Simulation summary

Task: estimate the r²SCAN result for TlCr2V3S8 in Cm.
Answer: theoretical band gap 0.46 eV

Q: What does PBE give for LiBaVS₄ in P4/nbm, #125?
A: The volume is 27.7 Å³ per atom.

Q: What does r2SCAN+U give for BeV₂O₄ in P2₁/c, #14?
A: The volume is 9.4 Å³ per atom.

Q: What does r²SCAN give for Na₃Ru₂O₆ in Cm, #8?
A: The magnetic moment is 0.00 μB per atom.

Task: estimate the r²SCAN result for KPrS₂ in R3̄m, #166.
Answer: volume 28.4 Å³ per atom
In the lab, KPrS2 (R-3m) shows a volume of 27.77 Å³/atom (302 K, diffraction).

Task: estimate the r2SCAN+rVV10 result for beta-AuSe.
Answer: volume 22.9 Å³ per atom
Measurements on it find a volume of 23.02 Å³/atom (diffraction).

Task: estimate the HSEsol result for LiMg2AlTe4 in Pc.
Answer: volume 31.1 Å³ per atom

Task: estimate the r2SCAN+rVV10 result for Ca₂Fe(CN)₆ in P3̄1m, #162.
Answer: theoretical least direct gap 4.65 eV